Simulation summary

Compound; Symmetry; experiment; Functional; Result
Li2TiF6 (lithium hexafluorotitanate); P-31m; Li2TiF6 (P42/mnm): volume 10.64 Å³/atom (diffraction); r2SCAN meta-GGA; volume 10.1 Å³ per atom
VS (vanadium(II) sulfide); P6_3/mmc; -; r2SCAN+rVV10; "largest atomic moment 2.19 μB; magnetisation 0.00 T"
KCr2O4; C2/m; -; DFT (PBE); energy of formation -1.92 eV per atom
SrGeN2; Cmce; -; r2SCAN meta-GGA; energy of formation -0.68 eV per atom
LiGeSbO4; P1; -; r2SCAN+U; volume 14.3 Å³ per atom
BP; Fm-3m; BP (F-43m): shear modulus 157 GPa (polycrystal, derived from nanoindentation modulus and X-ray bulk modulus), Young's modulus 324 GPa; DFT (PBE); "shear modulus 60 GPa; Young's modulus 160 GPa"
MgFeS2; P4/mmm; -; r2SCAN meta-GGA; "largest atomic moment 3.38 μB; magnetisation 0.00 T"
LiPF6 (lithium hexafluorophosphate); P4_2/mcm; -; HSE06 hybrid DFT; calculated band gap 9.79 eV
MgCdSiS4; I-4; -; r2SCAN meta-GGA; "density 3.05 g/cm³; energy above competing phases 62 meV/atom; cohesive energy 3.75 eV/atom"
NbTe2Br6; P-1; -; r2SCAN+rVV10; "density 4.51 g/cm³; energy above competing phases 26 meV/atom; cohesive energy 3.00 eV/atom"
LaYS2; R-3m; -; DFT (PBE); energy of formation -2.11 eV per atom
CsLuO2; R-3m; -; HSE06 hybrid DFT; energy of formation -2.65 eV per atom
BaP7; P-1; -; r2SCAN+rVV10; "density 2.74 g/cm³; energy above competing phases 75 meV/atom; cohesive energy 3.76 eV/atom"
Sc5NiTl2Pb; Cmcm; -; r2SCAN meta-GGA; "density 7.50 g/cm³; energy above competing phases 5 meV/atom; cohesive energy 3.99 eV/atom; states at Fermi level 0.62 per eV per atom"
LuPd2Sb; Fm-3m; -; DFT (PBE); net moment 0.00 μB per atom
MgTeO3 (magnesium tellurite); R3c; -; r2SCAN+rVV10; volume 13.1 Å³ per atom